Simulation summary

At the PET-OMat-S (machine-learned potential) level, InBiCr2O6 (R3) (remark: without LO-TO splitting) shows an ω_max(Γ) of 606 1/cm.
According to PET-MAD-S 1.6 (machine-learned potential), B5P4Sb (Imm2) (remark: without LO-TO splitting) has an ω_max(Γ) of 795 1/cm.
According to DFT-PBEsol, TiBi (Fm-3m) (remark: without LO-TO splitting) has an ω_max(Γ) of 216 1/cm.
According to DFT-PBE, wurtzite InSb (P63mc) (+1.2% biaxial strain in the (11-20) plane) (remark: without LO-TO splitting) has an ω_max(Γ) of 165 1/cm. Measurements on unstrained InSb (zincblende, F-43m) find a highest zone-centre phonon of 179.6 cm⁻¹ (300 K, polarized micro-Raman).